First-principles data

PtLi2Se2 (Immm) by r2SCAN+rVV10 -> formation energy per atom -0.84 eV atom⁻¹
CoY (R-3m), double counting: fixed, kelvin: 600 by PBEsol+DMFT at 600 K with a fixed double counting, paramagnetic -> PM-state E_gap (DMFT) 0.0 eV, DMFT mass enhancement 1.4, DMFT electronic specific heat coefficient per formula unit 10.1 mJ/(mol K²), largest PM-state long-lived site magnetic moment along one axis calculated with DMFT 0.3 μ_B, max. local √⟨m_z²⟩ (DMFT) 1.47 μ_B
Tl4CsBrF4 (Cmmm) by r2SCAN+rVV10 -> formation energy with respect to competing phases 32 meV/atom
Bi2Rb3Br9 (R3) by r2SCAN -> volume per atom 41.7 Å³ per atom
KSrIr4Ge4 (P4/mmm) by r2SCAN -> net spin moment 0.00 μB per atom
AgPO3 (silver metaphosphate) (P4_122) by PBE -> formation energy per atom -1.51 eV atom⁻¹
Hg3AsO4I (R3) by an optimally tuned hybrid with spin-orbit coupling -> calculated energy band gap 2.72 eV
ThLaBr (P-3m1) by r2SCAN+rVV10 (remark: the magnetic order is undecided) -> net spin moment 0.26 μB per atom
CrCaLi2O4 (I-42m) by r2SCAN -> maximum local magnetic moment 1.51 μ_B, μ_0M_s 0.00 T, lowest energy among non-FM spin configurations, referenced to FM -3 meV per magnetic atom
Mo2CaB6 (R-3m) by PBE -> calculated density 5.52 g cm⁻³, formation energy with respect to competing phases 47 meV/atom, cohesive energy 6.18 eV atom⁻¹, density of states at the Fermi level 0.12 per eV per atom
CdAs2P2 (P2_1/c) by r2SCAN -> calculated density 4.76 g cm⁻³, formation energy with respect to competing phases 51 meV/atom, cohesive energy 2.79 eV atom⁻¹
Re3P (C2/m) by PBE -> net spin moment 0.00 μB per atom
K3Gd2Ir2O8 (P2) by r2SCAN -> formation energy per atom -1.98 eV atom⁻¹
EuCO3 (P21/m) by r2SCAN+rVV10 -> volume per atom 12.8 Å³ per atom
FeMgGe2O6 (C2/c) by r2SCAN+U -> volume per atom 11.2 Å³ per atom
Sn2Mn2MgSr (P4/nmm) by r2SCAN -> calculated density 4.89 g cm⁻³, formation energy with respect to competing phases 59 meV/atom, cohesive energy 3.06 eV atom⁻¹
Cu2S (C2), no spin by r2SCAN -> volume per atom 16.3 Å³ per atom [experimental value: Cu2S (P43212): volume = 15.02 Å³/atom (diffraction)]
RbScInSe3 (C2/m) by r2SCAN+rVV10 -> calculated energy band gap 1.76 eV
Rb3Mn2F9 (R-3m) by r2SCAN+U+rVV10 -> calculated density 4.32 g cm⁻³, formation energy with respect to competing phases 57 meV/atom, density of states at the Fermi level 0.06 per eV per atom
AgCl2 (Pnnm) by r2SCAN -> calculated density 3.87 g cm⁻³, cohesive energy 2.34 eV atom⁻¹
SrMnF6 (R-3m) by r2SCAN -> calculated energy band gap 3.54 eV
AlCrO4H2 (Pc) by PBE -> volume per atom 8.4 Å³ per atom
SnAgK3S4 (P2/c) by r2SCAN -> formation energy per atom -0.92 eV atom⁻¹
Ga2Yb (P6_3/mmc) by the Hubbard-I limit (on PBEsol, with multiplets scaled to measurement) -> Hubbard-I f-ion valence 2